Simulation summary

We ran DFT-LDA on AlGaN2 [P3m1] (+2% axial strain along [0001] at fixed cross-section) and found that its calculated band gap is 2.5 eV.

When rutile germania [P42/mnm] (starting from the rutile prototype) is calculated with GW (G₀W₀@PBE), the calculated band gap is 3.3 eV. In experiments on it, the optical gap is 5.35 eV (rutile, direct-allowed transition).

When C2SiTi [P63mc] is calculated with GGA-PBEsol, the calculated band gap is 1.0 eV.

We ran GGA-PBE on Hf3O8Sn [P-4m2] (under an applied pressure of 4 GPa) and found that its calculated band gap is 2.7 eV.

We ran HSE06 hybrid DFT on wurtzite AlN [P63mc] and found that its calculated band gap is 5.6 eV. In experiments on AlN (P63mc), the band gap is 6.2 eV (adamantine, 300 K).

When ZnSnO3 [R32] is calculated with HSE06 hybrid DFT, the calculated band gap is 2.7 eV. In the lab, ZnSnO3 (phase not stated) shows a band gap of 3.5 eV (1e+20 carriers per cm³).

We ran GGA-PBEsol on Ni2Si3 [P-3m1] (with the lattice vectors of Ni2Ga3) and found that its calculated band gap is 0.0 eV.

We ran DFT-LDA on AlNPSb [P3m1] (with the lattice vectors of GaAlNP) and found that its calculated band gap is 0.0 eV.

We ran RPBE on CrN4Nb3 [Imm2] (-1.5% (010) biaxial strain, out-of-plane dimension fixed) and found that its calculated band gap is 0.0 eV.

We ran r2SCAN meta-GGA on Co2Ni [Cm] (+1% [001] uniaxial strain) and found that its calculated band gap is 0.0 eV.

When AlB2P3 [P3m1] (-1% uniaxial strain along [0001]) is calculated with HSE06@PBE, the calculated band gap is 1.1 eV.

We ran WC on Co2FePt3 [Pmmm] and found that its calculated band gap is 0.0 eV.

When SnSi5C6 [P3m1] is calculated with HSE06@PBE, the calculated band gap is 1.6 eV.

When anatase TiO2 [I41/amd] (started as anatase) is calculated with PBEsol0, the calculated band gap is 4.3 eV. When it is measured, the band gap is 3.2 eV (anatase, bulk).

We ran r2SCAN meta-GGA on S8Ti5Tl [C2/m] ((001) in-plane biaxial strain of +2.4%) and found that its calculated band gap is 0.0 eV.

We ran PBE0 on C3Si5 [P3m1] and found that its calculated band gap is 0.0 eV.

When GaMg2Pt [F-43m] is calculated with WC, the calculated band gap is 0.0 eV.

We ran HSE06 hybrid DFT on As5In8P3 [Pm] (Pm chemical order, 46% hetero-pairs) and found that its calculated band gap is 0.7 eV.

We ran GGA-PBE on CdMgTe2 [R3m] and found that its calculated band gap is 1.3 eV.

When O8TiZr3 [I4/mmm] (under an applied pressure of 6 GPa) is calculated with r2SCAN+rVV10, the calculated band gap is 2.2 eV.

When Se6Sn2Ta [P-3m1] is calculated with optB88-vdW, the calculated band gap is 0.0 eV.

We ran GGA-PBE on a freestanding sheet of BiSbSnTe4 (under an in-plane biaxial strain of +3%) and found that its calculated band gap is 0.5 eV.

We ran HSE06 hybrid DFT on AsO6Pb2V [P4/mmm] and found that its calculated band gap is 0.0 eV.

When rocksalt lead telluride (under an applied pressure of 1.5 GPa) is calculated with r2SCAN meta-GGA, the calculated band gap is 1.0 eV. Measurements on PbTe (rock salt, Fm-3m) at ambient pressure find a band gap of 0.32 eV (300 K, earlier experiment).